DFT results

| Formula | Symmetry | Case | Method | Remark | Result | experiment |
|---|---|---|---|---|---|---|
| SnGeO4 | Pmmm | - | DFT-PBEsol | - | calculated maximum gap around the Fermi energy 0.732 eV; calculated electronic gap between occupied and empty levels 0.732 eV | - |
| Rh4NiZn | C2/m | - | MS-B86bl | - | calculated electronic band gap 0.0 eV | - |
| GeSi$_5$ | P-6m2 | neutral Si vacancy (site 4 of 5), 48-atom supercell, Ge-rich conditions | DFT-PBEsol | doubtful: the cell, or its vacuum, may be too small for this result | E$_{form}$ 2.6 eV | - |
| Fe$_2$Co$_3$ | - | (0001) film, thickness ≈ 10 Å, indexed as {111} in the underlying cubic cell, Ru substituted for the outermost Fe | DFT (LDA) | - | average DOS within approximately ±0.2 eV of the Fermi level 1.487 states/eV per atom; spin polarization P close to the Fermi level -4.51 %; highest spin magnetic moment among all atomic sites 1.144 Bohr magnetons | - |
| YPd$_5$Si | P4/mmm | neutral Si-on-Pd antisite defect (11-fold site), 28-site supercell, all Δμ = 0 relative to the elemental phases | LAK | doubtful: it includes the strain energy of another functional's geometry | E$_{form}$ 2.1 eV | - |
| UAu$_2$ (10-10) surface | P6/mmm | 4.1 Å thick layer | GAM | not the ground state | average DOS within approximately ±0.2 eV of the Fermi level 1.590 states/eV per atom; spin polarization P close to the Fermi level 85.22 %; highest spin magnetic moment among all atomic sites 3.518 Bohr magnetons | - |
| RhSbSe$_4$ | - | P-on-Se substitution (next to 1 Rh and 2 Sb) in a sheet, 1/24 substitution | hybrid DFT (HSE06) | - | E$_{vac}$ − E$_{VBM}$ 6.1 eV | - |
| NbFeP | Pnma | - | DFT-PBEsol | - | average volume per atom 12 Å3/atom | - |
| Ca$_6$Mg$_3$Cu$_{10}$Au$_2$Ga$_9$ | C2 | middle one of the dopant pairs | DFT (r2SCAN) | - | d$_{min}$(Au–Au) 4.227 Å | - |
| Pt$_3$Ag | P-6m2 | neutral C interstitial, 36 atoms/cell | r2SCAN+rVV10 | - | average DOS within approximately ±0.4 eV of the Fermi level 0.912 states/eV per atom | - |
| Y8GaP3Se4 | R-3m | - | DFT (r2SCAN) | - | lattice parameter a 8.113 Å; c-axis lattice parameter 20.13 Å | - |
| RbLiGeF6 | P312 | (11-20) surface, 5.2 Å film | DFT (r2SCAN) | - | surface energy γ 0.3 J m⁻² | - |
| K2TiF5 | Immm | (100) surface, 9.9 Å film | DFT (r2SCAN) | - | EA 1.7 eV | - |
| Li$_2$SrAsH | Cmcm | neutral Sr vacancy, 40-site supercell, all Δμ = 0 relative to the elemental phases | hybrid DFT (HSE06) | doubtful: it includes the strain energy of another functional's geometry | E$_{form}$ 4.0 eV | - |
| dilithium peroxide (LiO) | Pnma | (010) slab, 9.8 Å thick layer | DFT (r2SCAN) | - | calculated electronic band gap 2.7 eV | bulk LiO (P63/mmc): optical gap = 3.0 eV (powder, 295 K, UV/Vis diffuse reflectance) |
| Rb$_2$CaZn$_2$S$_4$ | C2/m | neutral S vacancy (3-fold site), 36-site supercell, all Δμ = 0 relative to the elemental phases | PET-OMat-S (machine-learned potential) | - | E$_{form}$ 3.1 eV | - |
| Mo$_2$CSi | P-6m2 | vanadium-on-Mo substitution, 1/18 substitution | hybrid DFT (HSE06) | - | average DOS within approximately ±0.4 eV of the Fermi level 0.376 states/eV per atom | - |
| Mg$_3$IrZn$_8$ | P3m1 | Ag-on-Mg substitution (next to 4 Mg and 12 Zn), 1/9 substitution | DFT (r2SCAN) | - | lattice parameter a 5.022 Å; c-axis lattice parameter 8.144 Å; mean distance between the dopant and its 16 nearest neighbours 2.988 Å; relative variation of the volume per atom -0.827 % | - |
| TiMoGe4 | C2/m | neutral Ge vacancy (next to 5 Ge, 3 Mo and 2 Ti), 36-atom cell, from the pure elements | DFT (LDA) | doubtful: it includes the strain energy of another functional's geometry | E$_{form}$ 2.4 eV | - |
| Y$_3$Cu$_2$ (110) surface | Cmmm | 8.5 Å thick layer | DFT (r2SCAN) | - | WF 3.1 eV | - |
| ScPd$_9$Ag$_2$ | P4/mmm | Cu-on-Ag substitution, 1/8 substitution | hybrid DFT (HSE06) | doubtful: it includes the strain energy of another functional's geometry | energy of substitution -0.1 eV | - |
| Y$_2$BiO$_2$ | I4/mmm | Zr-on-Bi substitution, 1/5 substitution | PET-MAD-S 1.6 (machine-learned potential) | - | energy of substitution 2.5 eV | - |
| WSSe | Pnnm | - | sX-LDA | - | calculated electronic band gap 1.2 eV | WSSe (P3m1): optical gap = 1.9 eV (film, 1 layer, 0 K, photoluminescence) |
| InGaSeTe | - | Mg-on-In substitution in a sheet, 1/9 substitution | DFT (r2SCAN) | - | lattice parameter a 4.008 Å; separation of the outermost nuclei along the surface normal 5.371 Å; mean distance between the dopant and its 4 nearest neighbours 2.722 Å; per-atom area change ΔA/A$_0$ -2.197 % | - |
| AuCu2 | I4/mmm | (110) surface, 6.5 Å film | HISS+SOC | doubtful: it includes the strain energy of another functional's geometry | surface energy γ 1.1 J m⁻² | - |
| LaIr$_4$Ge$_6$ | - | (001) film, ~9 Å thick, indexed on the ordered crystal's axes, outermost Ge replaced by Sn | SG4 | - | calculated electronic band gap 0.0 eV | - |
| Hf$_5$Te$_4$ | I4/m | Pt-on-Hf substitution (12-fold site), 10% Pt doping | r2SCAN-L | - | average DOS within approximately ±0.4 eV of the Fermi level 0.577 states/eV per atom | - |
| PtNiAl$_3$ | P3m1 | Fe-on-Pt substitution, 1/6 substitution | DFT (r2SCAN) | - | average DOS within approximately ±0.4 eV of the Fermi level 0.296 states/eV per atom | - |
| Ca$_2$YLu$_3$O$_8$ | Cm | - | MACE-MPA-0 (machine-learned potential) | - | formation energy -3.6 eV atom⁻¹ | - |
| CdZnTe$_2$ (110) surface | Pmc2$_1$ | 3.8 Å thick layer | hybrid DFT (HSE06) | - | surface energy γ 0.2 J m⁻² | - |
| YNi$_2$Al$_2$ (100) surface | I4/mmm | 3.9 Å thick layer | HSE12s+SOC | - | calculated electronic band gap 0.0 eV | - |
| MnFe$_3$Ni$_3$ | R3m | - | DFT-PBEsol | doubtful | formation energy 0.0 eV atom⁻¹ | - |